| Formula | Space group | System | experiment | Functional | Result |
|---|---|---|---|---|---|
| cesium thorium chloride Cs2ThCl6 | Fm-3m, No. 225 | - | Cs2ThCl6 (P-3m1): formation enthalpy -2.451 eV/atom (298 K, solution calorimetry in hydrochloric acid) | r2SCAN+rVV10 | enthalpy of formation -2.5 eV per atom |
| thallium lead fluoride TlPb2F7 | C2/m, No. 12 | - | - | DD-r2SCANH with spin-orbit coupling | calculated Eg 5.7 eV |
| thallium copper beryllium selenide TlCuBeSe2 | Cmme, No. 67 | - | - | r2SCAN+rVV10 | enthalpy of formation -0.5 eV per atom |
| Np2GeSe | R-3m, No. 166 | - | - | DFT (r2SCAN) | atomic volume 27 Å3/atom |
| cesium scandium oxide CsScO2 | R-3m, No. 166 | - | - | DFT (r2SCAN) | ρ_calc 5.40 g/cm^3; energy relative to the most stable decomposition products 124 meV/atom; cohesive energy Ec 5.38 eV per atom |
| lithium magnesium iron phosphide LiMgFe4P4 | Cmmm, No. 65 | (111) slab | - | RPBE | RPBE energy barrier for dissociative chemisorption of N2(g) 1.41 eV; ΔE‡(N2* dissociation, RPBE) 1.98 eV; transition-state energy ETS for dissociative adsorption of N2 with the RPBE functional 1.41 eV; non-dissociative N2 adsorption energy with the RPBE functional -0.58 eV; RPBE energy of N2 fragments coadsorbed on neighboring sites 0.08 eV |
| aluminum boride AlB | P-3m1, No. 164 | - | - | DFT (r2SCAN) | enthalpy of formation 0.0 eV per atom |
| RbSnBr3 | Cmc21 | - | - | r2SCAN+rVV10 | enthalpy of formation -1.3 eV per atom |
| LuAcPt | I4/mmm | - | - | DFT (r2SCAN) | atomic volume 28 Å3/atom |
| zirconium ruthenium antimonide Zr2Ru3Sb2 | R3m, No. 160 | - | - | r2SCAN+rVV10 | enthalpy of formation -0.7 eV per atom |
| cation-first In2AsSb-on-InAs heterojunction at a strain of +0.25% | - | - | - | DFT-PBEsol | abs(ε_barrier) 3.19 % |
| LaTe | Pm-3m | (110) surface | - | DFT-PBE | surface energy per unit area 0.5 J/m2 |